First-principles data

CdGa3 (space group P4/mmm), on the lattice of MgGa3 by hybrid DFT (HSE06) -> density of states N(E) averaged over approximately E$_{F}$ ± 0.2 eV 0.282 states/eV per atom, Fermi-surface average of v$_{F}$ 16.60 10⁵ m/s
ZnPd$_{2}$Au (space group P4/mmm) by r2SCAN+SOC -> density of states N(E) averaged over approximately E$_{F}$ ± 0.2 eV 0.386 states/eV per atom
InAl3SbAs3 (space group P3m1), +3% biaxial strain in the (10-10) plane, other dimensions held by DFT-PBEsol -> lowest zone-center optical phonon frequency (negative if imaginary) 40.36 cm-1
NbW (space group P2$_{1}$/m) by DFT-PBEsol -> intrinsic resistivity at 300 K 5.1 μΩ cm
In$_{2}$Ba$_{3}$O$_{6}$ (space group I4/mmm), under +4.5% shear between [110] and [001] by HSE12 -> calculated E$_{g}$ (direct) 3.335 eV, total energy per atom referenced to zero strain 4.673 meV/atom, shear stress σ$_{s}$ 1.938 GPa
Cd$_{3}$STe$_{2}$ (space group Imm2) by Stillinger-Weber (force field) -> lowest zone-center optical phonon frequency (negative if imaginary) 68.35 cm-1
InGa2Bi3 (space group I-4m2) by DFT-PBEsol -> density of states N(E) averaged over approximately E$_{F}$ ± 0.2 eV 0.123 states/eV per atom, G$_{VRH}$ 17.31 GPa, E$_{VRH}$ 45.32 GPa, single-crystal elastic constant C11 65.28 GPa, single-crystal elastic constant C12 21.25 GPa, single-crystal elastic constant C13 31.91 GPa
Al$_{4}$AsSbBi$_{2}$ (space group P2/m), under an applied pressure of 1 GPa by PET-MAD-S 1.6 (machine-learned potential) -> lowest zone-center optical phonon frequency (negative if imaginary) 24.75 cm-1
AuAgBaS$_{2}$ (space group Cmme) by DFT (r2SCAN) -> effective mass of electrons 0.50 m_e
Co3PtGeSi3 (space group R3) by PET-OMat-S (machine-learned potential) (remark: without LO-TO splitting) -> highest optical phonon frequency at Γ 379 cm-1
BiCu$_{2}$LaO$_{2}$Se$_{2}$ (space group P4mm), (100)-plane biaxial strain: +1.5% by MACE-MPA-0 (machine-learned potential) (remark: without LO-TO splitting) -> highest optical phonon frequency at Γ 373 cm-1
delafossite CoPtO$_{2}$ by optB88-vdW (remark: without LO-TO splitting) -> highest optical phonon frequency at Γ 701 cm-1 [expt.: highest zone-centre phonon = 728 cm⁻¹ (delafossite, A1g, highest of Raman-active modes only, Raman scattering)]
La$_{4}$PAsSb$_{2}$ (space group P2/m) by hybrid DFT (HSE06) -> bulk modulus K 64 GPa
Mg2TiGa (space group P4/mmm) by hybrid DFT (HSE06) -> E$_{f}$ -0.13 eV atom⁻¹
Cu2Br3Cl (space group Pm) by r2SCAN+D3(BJ) (remark: doubtful) -> G$_{VRH}$ 11.22 GPa, E$_{VRH}$ 28.30 GPa, Poisson's ratio (Voigt–Reuss–Hill average) 0.261, polycrystalline longitudinal sound velocity 2.757 km/s, aggregate shear-wave velocity V$_{S}$ 1.567 km/s, θ$_{D}$ from the mean sound velocity 178.9 K
GaAl4P5 (space group I-4) by BEEF-vdW (remark: doubtful) -> effective mass of electrons 0.36 m_e
NiMgO$_{2}$ (space group Pmmm), -4.5% [001] uniaxial strain by hybrid DFT (HSE06) -> magnetic moment per atom 0.00 μ_B/atom
CdBa$_{2}$As$_{2}$ (space group Cmc2$_{1}$) by DFT-PBEsol -> atomic volume 31.4 Å³/atom [expt.: volume = 32.18 Å³/atom (150 K, diffraction)]
anatase-type zirconium dioxide, (110)-plane biaxial strain: +2.4% by CAM-B3LYP -> calculated E$_{g}$ (direct) 8.921 eV [expt.: unstrained ZrO2 (monoclinic, P21/c): smallest direct gap = 5.3 eV (electron energy loss spectroscopy)]
InTlNa$_{2}$Br$_{4}$ (space group P2/m) by N12-SX -> calculated electronic band gap 3.41 eV
Ag$_{2}$LuYSr$_{2}$Se$_{6}$ (space group Cm) by DFT-PBEsol -> bulk modulus K 56 GPa
SbNS2F6 (space group C2/m), at 1 GPa by rVV10 (remark: without LO-TO splitting) -> highest optical phonon frequency at Γ 1476 cm-1
Ba2CoAl (space group R3m) by r2SCAN+rVV10 -> density of states N(E) averaged over approximately E$_{F}$ ± 0.2 eV 1.120 states/eV per atom, Fermi-surface average of v$_{F}$ 2.048 10⁵ m/s
Ag$_{2}$MgBa$_{3}$ (space group P4/mmm) by hybrid DFT (HSE06) -> atomic volume 37.7 Å³/atom